Formula & Symmetry & Case & Theory & Remark & Net moment [μB per atom] & observed \\
\hline
Sr2FeO2F2 & I4/mmm & - & MS-B86bl & - & 0.5 & - \\
MnIrCoGe & F-43m & - & WC & - & 1.3 & - \\
Fe5Ga & C2/m & +2.4% uniaxial strain along [010], other dimensions held & HSE & - & 2.4 & - \\
Sr$_6$AlFeO$_2$ & Fm-3m & [111] axis strained by -1.5%, remaining dimensions unchanged & GGA-PBEsol & - & 0.2 & - \\
Mn$_3$FeAl$_4$ & P4/mmm & - & HSE & doubtful: it relaxed to a cell whose proportions differ from the given one's by over 8% & 1.7 & - \\
WFe$_2$ & Fd-3m & - & r²SCAN & - & 1.7 & - \\
cubic BaFeO$_3$ & - & +2.4% (111) biaxial strain & HSE & - & 0.8 & unstrained BaFeO3 (cubic perovskite, Pm-3m): saturation moment per atom 0.7 μB (powder, in a saturating field, magnetisation) \\
SmAg₂In intermetallic & #139 & - & HISS & - & 0.0 & - \\
MgMoBr$_6$ & R-3 & - & LDA & - & 0.2 & - \\
Ba$_2$V$_3$O$_9$ & P2$_1$ & -1% (001) biaxial strain & r2SCAN+rVV10 & - & 0.1 & - \\
Mg$_4$MnSe$_2$Te$_3$ & Imm2 & - & vdW-DF2 & not the ground state & 0.5 & - \\
MgFeF$_6$ & R-3 & ε$_{biax}$ = +2.4% in the (0001) plane, all other strains zero & GGA-PBEsol & doubtful: two programs disagree under PBEsol & 0.5 & - \\
TiAg$_3$ & P6$_3$/mmc & - & optB88-vdW & - & 0.3 & - \\
ScFeO$_3$ & Amm2 & - & LAK & not the ground state & 1.0 & - \\
cobalt digermanide & Fm-3m & lattice parameters set to CoSi$_2$ values & WC & - & 0.0 & - \\
Cr$_3$Al & Fm-3m & lattice parameters set to Co$_3$Al values & r2SCAN+rVV10 & doubtful & 0.7 & - \\